First-principles data

formula & space group & case & measured & theory & result \\
\hline
ZnLi2O2 & Pbcn & - & - & r2SCAN & total magnetic moment per atom 0.00 μ_B/atom \\
MnUO4 & R-3m & - & - & r2SCAN+rVV10 & total magnetic moment per atom 0.00 μ_B/atom \\
NiTiCl6 & R-3 & - & - & r2SCAN+U & E_f -1.37 eV atom⁻¹ \\
AlBeLi2NaS4 & P21 & - & - & r2SCANh & average volume per atom 19.3 Å³ per atom \\
Zr3Fe & C2/m & - & - & r2SCAN & E_AFM − EFM at the same geometry -22.1 meV per magnetic atom; change in the magnetic energy difference (antiparallel minus parallel) per 1% volume increase -0.98 meV per magnetic atom; local moment size ratio mFM/m_AFM 0.94; excess volume ΔV/V of the FM configuration over the antiparallel configuration -0.20 % \\
BiNa2Cs & Fm-3m & - & - & HSE06 & calculated minimum direct band gap 0.65 eV \\
U3O8 & Ama2 & - & U3O8 (orthorhombic, Amm2): density = 8.39 g/cm³ (theoretical (fully dense)) & r2SCAN+U & density 8.32 g/cm³; energy above the convex hull of competing phases -11 meV atom⁻¹ \\
CuMn12Lu10C18 & I-43m & j: 0.9, double counting: fixed, kelvin: 600 & - & PBEsol+DMFT at 600 K with J = 0.9 eV and a fixed double counting & magnetic-ion PDOS normalized to the total DOS at the poorer DMFT gap edge (0 when the gap is absent or determined by a wide band) 0.0 % \\
SnIrMn & P4/nmm & - & - & r2SCAN & density 11.04 g/cm³; cohesive energy 4.81 eV atom⁻¹; density of states at the Fermi level 0.283 per eV per atom \\
Ag2Rb2SiTe4 & Ibam & - & - & r2SCAN+rVV10 & average volume per atom 32.6 Å³ per atom \\
AuBiOI2 & Cmme & - & - & HSE06 & calculated minimum direct band gap 0.50 eV \\
K2Pt2In & C2/m & - & - & r2SCAN & density 7.18 g/cm³; energy above the convex hull of competing phases 91 meV atom⁻¹; cohesive energy 3.37 eV atom⁻¹; density of states at the Fermi level 0.33 per eV per atom \\
SrGe3Br6 & P3m1 & - & - & r2SCAN+rVV10 & E_f -1.00 eV atom⁻¹ \\
In6Co2Mg3Rb & P6/mmm & - & - & PBEsol+DMFT at 600 K with a fixed double counting, paramagnetic & DMFT spectral gap in the paramagnetic state 0.0 eV; m*/m_DFT from DMFT 1.5; DMFT Sommerfeld coefficient Cel/T per formula unit 26.5 mJ/(mol K²); largest DMFT instantaneous on-site magnetic moment (z component) 1.39 μ_B; largest screened local moment along one axis from paramagnetic DMFT 0.4 μ_B \\
NbKS2 & P63/mmc & - & - & r2SCAN & r2SCAN-calculated ε_inf 9.89 \\
Mn2CsP2 & I4/mmm & - & volume = 23.87 Å³/atom (diffraction) & PBE & average volume per atom 21.5 Å³ per atom \\